Computed values

[r²SCAN+rVV10] Zn3GeO4 (Cm): crystal density = 5.726 g/cm3, average nearest-neighbor distance = 1.966 Å, a = 5.699 Å, length of lattice vector b = 3.292 Å, c-axis lattice parameter = 10.46 Å, lattice angle β of the conventional cell = 100.4 deg
[DFT-PBEsol] fluorite-type Al2Pt (Fm-3m): crystal density = 8.082 g/cm3, average nearest-neighbor distance = 2.552 Å, a = 5.893 Å, average of the 4 shortest interatomic distances from the Al site = 2.552 Å [experimental value: density 7.963 g/cm³ (X-ray), a = 5.92 Å (cF12)]
[rev-vdW-DF2] MoTe4V (P-6m2): crystal density = 7.222 g/cm3, average nearest-neighbor distance = 2.717 Å, a = 3.559 Å, c-axis lattice parameter = 13.78 Å, average of the 3 shortest interatomic distances from the Te site = 2.717 Å
[DFT-PBE] HfO3Sr (R3m): crystal density = 7.356 g/cm3, average nearest-neighbor distance = 2.218 Å, a = 5.852 Å, c-axis lattice parameter = 7.173 Å, average of the 6 shortest interatomic distances from the Hf site = 2.070 Å [experimental value: HfO3Sr (orthorhombic perovskite, Pnma): density 7.6 g/cm³]
[DFT-PBEsol] O12Pb3Ti3W (R3): crystal density = 5.681 g/cm3, average nearest-neighbor distance = 1.895 Å, a = 11.54 Å, c-axis lattice parameter = 8.673 Å, average of the 4 shortest interatomic distances from the Ti site = 1.822 Å
[DFT-PBE] C3GeMo3Sn (P3m1): crystal density = 6.781 g/cm3, average nearest-neighbor distance = 2.096 Å, a = 3.492 Å, c-axis lattice parameter = 11.95 Å, mean first-shell distance ⟨R⟩ for the Mo site = 2.036 Å
[DFT-r2SCAN] K2CuSbCl6 (Fm-3m): crystal density = 2.957 g/cm3, average nearest-neighbor distance = 2.715 Å, a = 10.23 Å, average of the 6 shortest interatomic distances from the Cu site = 2.468 Å
[DFT-PBEsol] ordered YIn0.5Ga0.5Se3 (P-6m2): crystal density = 5.154 g/cm3, average nearest-neighbor distance = 2.649 Å, a = 4.413 Å, c-axis lattice parameter = 15.98 Å, mean first-shell distance ⟨R⟩ for the Se site = 2.703 Å
[DFT-PBEsol] Sr2MnCoO6 (P4/mmm): crystal density = 5.921 g/cm3, average nearest-neighbor distance = 2.035 Å, a = 3.753 Å, c-axis lattice parameter = 7.666 Å, average of the 6 shortest interatomic distances from the Mn site = 1.881 Å
[DFT-PBEsol] BaCO3 (R3m): crystal density = 4.386 g/cm3, average nearest-neighbor distance = 1.583 Å, a = 5.335 Å, c-axis lattice parameter = 9.093 Å, shortest Ba nearest-neighbor distance = 2.725 Å [experimental value: BaCO3 (witherite, Pnma): density 4.314 g/cm³ (X-ray cell)]
[DFT-PBEsol] Ni2SSc2Sn (R3m): crystal density = 5.890 g/cm3, average nearest-neighbor distance = 2.441 Å, a = 4.161 Å, c-axis lattice parameter = 20.20 Å, average of the 4 shortest interatomic distances from the S site = 2.507 Å
[DFT-PBEsol] Pb2SnTiO6 (P4mm), started as Cm: crystal density = 8.533 g/cm3, average nearest-neighbor distance = 2.048 Å, a = 5.616 Å, c-axis lattice parameter = 4.177 Å, shortest Pb nearest-neighbor distance = 2.543 Å
[DFT-PBE] PtSiW (Pnma): crystal density = 15.30 g/cm3, average nearest-neighbor distance = 2.398 Å, a = 6.014 Å, length of lattice vector b = 4.012 Å, c-axis lattice parameter = 7.322 Å, average of the 4 shortest interatomic distances from the Pt site = 2.452 Å
[DFT-PBEsol] ordered K0.5Cs0.5Cl0.5I0.5 (P4/mmm): crystal density = 3.071 g/cm3, average nearest-neighbor distance = 3.423 Å, a = 5.139 Å, c-axis lattice parameter = 6.845 Å, average of the 6 shortest interatomic distances from the K site = 3.563 Å
[DFT-PBEsol] ordered RuGe0.25Sn0.75 (R3): crystal density = 10.65 g/cm3, average nearest-neighbor distance = 2.560 Å, a = 7.232 Å, c-axis lattice parameter = 8.599 Å, average of the 13 shortest interatomic distances from the Sn site = 2.919 Å
[DFT-r2SCAN] CdCuGeO6Si (R3): crystal density = 6.107 g/cm3, average nearest-neighbor distance = 1.869 Å, a = 4.941 Å, c-axis lattice parameter = 14.38 Å, average of the 3 shortest interatomic distances from the Cu site = 2.043 Å
[DFT-PBE] CrTeMo2O12 (I4mm): crystal density = 3.910 g/cm3, average nearest-neighbor distance = 1.776 Å, a = 7.328 Å, c-axis lattice parameter = 8.912 Å, average of the 6 shortest interatomic distances from the Cr site = 1.911 Å
[DFT-r2SCAN] PbPtTh (P-62m): crystal density = 14.27 g/cm3, average nearest-neighbor distance = 2.949 Å, a = 7.652 Å, c-axis lattice parameter = 4.367 Å, average of the 9 shortest interatomic distances from the Pt site = 3.057 Å
[DFT-PBE] rock-salt FK: crystal density = 2.430 g/cm3, average nearest-neighbor distance = 2.708 Å, a = 5.415 Å, average of the 6 shortest interatomic distances from the K site = 2.708 Å [experimental value: density 2.48 g/cm³ (carobbiite), a = 5.34 Å (298 K)]
[DFT-PBE] CCrNb (P3m1): crystal density = 7.230 g/cm3, average nearest-neighbor distance = 2.050 Å, a = 3.016 Å, c-axis lattice parameter = 4.576 Å, average of the 3 shortest interatomic distances from the Cr site = 1.987 Å
[DFT-PBE] CGe2PbSi2 (P3m1): crystal density = 6.150 g/cm3, average nearest-neighbor distance = 2.300 Å, a = 3.252 Å, c-axis lattice parameter = 12.40 Å, average of the 10 shortest interatomic distances from the Pb site = 3.261 Å
[PBE+D3(BJ)] ordered PtSSe0.5Te0.5 (Pm): crystal density = 9.453 g/cm3, average nearest-neighbor distance = 2.462 Å, a = 5.318 Å, length of lattice vector b = 3.701 Å, c-axis lattice parameter = 11.80 Å, lattice angle β of the conventional cell = 90.15 deg
[DFT-PBEsol] GdLaPd4 (F-43m), -2% equibiaxial strain in (001): crystal density = 10.76 g/cm3, average nearest-neighbor distance = 2.810 Å, d_min(La–first shell) = 3.134 Å, first-shell La bond distance (max.) = 3.309 Å, ε⊥ (normal to the (001) plane) = 2.636 %
[DFT-PBEsol] Ca2TiMoO6 (P4/mmm): crystal density = 4.557 g/cm3, average nearest-neighbor distance = 2.070 Å, a = 3.860 Å, c-axis lattice parameter = 7.824 Å, average of the 6 shortest interatomic distances from the Mo site = 1.950 Å
[DFT-PBEsol] rock-salt BrTl, +1.2% strain applied along the [001] axis: crystal density = 6.632 g/cm3, average nearest-neighbor distance = 3.275 Å, d_min(Tl–first shell) = 3.275 Å, first-shell Tl bond distance (max.) = 3.319 Å, average strain perpendicular to the loading direction = -0.151 % [experimental value: unstrained BrTl (Pm-3m): density 7.56 g/cm³ (300 K)]
[DFT-PBE] As2Ga2In3N3 (Imm2): crystal density = 6.026 g/cm3, average nearest-neighbor distance = 2.249 Å, a = 3.653 Å, length of lattice vector b = 3.809 Å, c-axis lattice parameter = 26.77 Å, average of the 4 shortest interatomic distances from the N site = 2.151 Å
[DFT-r2SCAN] Ir2PtNi (Pmmm): crystal density = 19.33 g/cm3, average nearest-neighbor distance = 2.623 Å, a = 2.719 Å, length of lattice vector b = 3.723 Å, c-axis lattice parameter = 5.415 Å, average of the 12 shortest interatomic distances from the Ir site = 2.687 Å
[DFT-PBEsol] Pb2ScNbO6 (Amm2): crystal density = 7.854 g/cm3, average nearest-neighbor distance = 2.030 Å, a = 8.030 Å, length of lattice vector b = 5.792 Å, c-axis lattice parameter = 5.894 Å, average of the 6 shortest interatomic distances from the Sc site = 2.092 Å
[DFT-PBEsol] NbO8Ta2Ti (Imm2): crystal density = 7.669 g/cm3, average nearest-neighbor distance = 2.001 Å, a = 6.768 Å, length of lattice vector b = 6.854 Å, c-axis lattice parameter = 5.889 Å, average of the 6 shortest interatomic distances from the Ti site = 2.001 Å
[DFT-PBEsol] KTaO3 (Pm-3m), +1.6% biaxial strain in the (001) plane: crystal density = 6.823 g/cm3, average nearest-neighbor distance = 2.172 Å, d_min(O–first shell) = 1.985 Å, first-shell O bond distance (max.) = 2.027 Å, ε⊥ (normal to the (001) plane) = -0.526 % [experimental value: unstrained KTaO3 (cubic, Pm-3m): density 7.015 g/cm³ (single crystal)]
[rev-vdW-DF2] HfSe2Te2W (P-6m2): crystal density = 8.576 g/cm3, average nearest-neighbor distance = 2.713 Å, a = 3.593 Å, c-axis lattice parameter = 13.43 Å, average of the 6 shortest interatomic distances from the Hf site = 2.678 Å
[DFT-PBE] AsGa6P5 (P3m1): crystal density = 4.211 g/cm3, average nearest-neighbor distance = 2.394 Å, a = 3.908 Å, c-axis lattice parameter = 19.32 Å, average of the 4 shortest interatomic distances from the Ga site = 2.401 Å